formula, space group, system, functional, remark, result, measured
In3Al2Sb5, "I-4m2, tetragonal", -, rMS-RPBEl, -, calculated energy gap 0.5 eV, -
Hf3Zr3Ti2N8, "Cm, monoclinic", "neutral N self-interstitial, 48-atom cell, from the pure elements", PET-OMAD-S (machine-learned potential), -, energy of formation 3.1 eV, -
LiTiRhPb, "F-43m, cubic", -, ωB97X, -, photon energy at which the absorption coefficient reaches 10 μm⁻¹ 5.704 eV; reflectance at 589 nm 27.38 %; refractive index n (λ = 589 nm) 3.195; optical constant k at λ = 589 nm 0.000; refractive index n (λ = 193 nm) 4.615; optical constant k at λ = 193 nm 3.599, -
WPd3, I4/mmm, -, HSE06 hybrid DFT, -, density of states within about 0.2 eV of the Fermi energy 0.488 states/eV per atom; Fermi velocity averaged over the Fermi surface 5.416 10⁵ m/s, -
ZrVO4, "P2/c, monoclinic", "neutral Zr on the vanadium site, 24-atom cell", HSE06 hybrid DFT, -, calculated energy gap between occupied and unoccupied states 2.554 eV; M_tot per cell 3 Bohr magnetons; max. atomic spin moment ms 0.840 Bohr magnetons, -
Ga4Al2BP7, R3m, "neutral Ga vacancy (site 3 of 4), 56-atom cell, from the pure elements", r2SCAN meta-GGA, doubtful, energy of formation 4.4 eV, -
SrCaO4, C2, "La substituting for Ca, 1 in 9", HISS, -, calculated largest Eg near the Fermi energy 4.359 eV; calculated energy gap between occupied and unoccupied states 4.359 eV; M_tot per cell 1 Bohr magnetons; max. atomic spin moment ms 0.581 Bohr magnetons, -
BaSi6, Cmcm, "neutral B interstitial, 28-atom cell", HSE06 hybrid DFT, -, density of states within about 0.4 eV of the Fermi energy 0.260 states/eV per atom, -
SrCaCu4O4, "I-4m2, tetragonal", -, MACE-MPA-0 (machine-learned potential), -, formation enthalpy -1.5 eV atom⁻¹, -
ZrSnTe4, "Cmc21, orthorhombic", -, r2SCAN+D3(BJ), -, average volume per atom 32 Å³ per atom, -
HfTa2VC3, "R3m, rhombohedral", -, r2SCAN meta-GGA, -, density of states within about 0.4 eV of the Fermi energy 0.549 states/eV per atom, -
IrCo5Al6, Cmmm, "(010) surface, 18.2 Å film", vdW-DF-cx, -, WF 4.8 eV, -
In2SeS, "P-6m2, hexagonal", -, rev-vdW-DF2, -, single-crystal elastic constant C13 12.25 GPa; single-crystal elastic constant C33 34.00 GPa; single-crystal elastic constant C44 8.73 GPa; Hill-averaged Poisson ratio 0.273, -
AuAg8, "I4/mmm, tetragonal", -, DFT (PBEsol), -, density of states within about 0.2 eV of the Fermi energy 0.250 states/eV per atom, -
V3Mo4, "R-3, rhombohedral", "W atom occupying a Mo lattice site (next to 2 Mo and 6 V), 1 in 16", OFR2, -, density of states within about 0.4 eV of the Fermi energy 0.760 states/eV per atom, -
CaTlBr3, -, "In atom occupying a Ca lattice site in a sheet, 1 in 6", HISS, -, calculated largest Eg near the Fermi energy 2.127 eV; calculated energy gap between occupied and unoccupied states 1.123 eV; M_tot per cell 1 Bohr magnetons; max. atomic spin moment ms 0.414 Bohr magnetons, -
NbWS3Te, "Pm, monoclinic", "neutral Te on the W site, 36-atom cell, from the pure elements", r2SCAN+SOC, doubtful: it includes the strain energy of another functional's geometry, energy of formation 4.1 eV, -
Ag3AuSe2, "R32, rhombohedral", "Cd atom occupying an Ag lattice site, 1 in 12", HSE06 hybrid DFT, -, calculated largest Eg near the Fermi energy 0.359 eV; calculated energy gap between occupied and unoccupied states 0.000 eV, "undoped Ag3AuSe2 (I4132): band gap 0.9 eV (powder, diffuse reflectance)"
CoIn5, "I4/mcm, tetragonal", "(1 0 0) surface plane, 3.5 Å film", r2SCAN meta-GGA, doubtful, magnetic moment per atom 0.2 μ_B/atom, -
UIrSi3, "I4mm, tetragonal", "Pd atom occupying an Ir lattice site, 1 in 5", HSE06 hybrid DFT, doubtful: it includes the strain energy of another functional's geometry, substitutional energy 1.1 eV, -
BaAu2SnSb, "I-4m2, tetragonal", "neutral missing Sb atom, 25-atom cell, from the pure elements", DFT (PBEsol), -, energy of formation 1.2 eV, -
AuAg4In, "Cmmm, orthorhombic", "(1 0 0) surface plane, 4.1 Å film", DFT-LDA, doubtful, density of states within about 0.2 eV of the Fermi energy 0.424 states/eV per atom, -
ScPtGe, Pnma, "(001) surface, 11.1 Å film", WC, -, WF 3.1 eV, -
SrAs2F8, "C2/m, monoclinic", -, SevenNet-l3i5+D3(BJ) (machine-learned potential), -, average volume per atom 15 Å³ per atom, -
RhPt, P4/nmm, -, HSE06 hybrid DFT, -, calculated energy gap 0.0 eV, -
HfNb2MoB4, "C2/m, monoclinic", -, TASK, -, density of states within about 0.4 eV of the Fermi energy 0.229 states/eV per atom, -
CaMgPt2Al2, "P-3m1, trigonal", "(10-10) surface plane, 7.6 Å film", r2SCAN meta-GGA, -, WF 4.3 eV, -
VRu3, -, "(111) slab, about 9 Å thick, with Ir for the outermost Ru", MS-B86bl, -, WF 5.0 eV, -
Pd5BiSe, "P4/mmm, tetragonal", "neutral Pd on the Bi site, 28-atom cell", r2SCAN meta-GGA, -, average outward movement of the atoms coordinating the defect site -0.062 Å; maximum host-atom displacement 0.068 Å, -
Cd5HgTe6, C2, "(100) surface, 20.7 Å film", Stillinger-Weber (force field), -, γ_surf 0.6 J m⁻², -
ScVAu4, P4/mmm, "neutral V vacancy, 24-atom cell, from the pure elements", DFT (PBEsol), -, energy of formation 1.1 eV, -
HfTi2Te3, P-62c, -, PET-OMat-S (machine-learned potential), -, incompressibility 92 GPa, -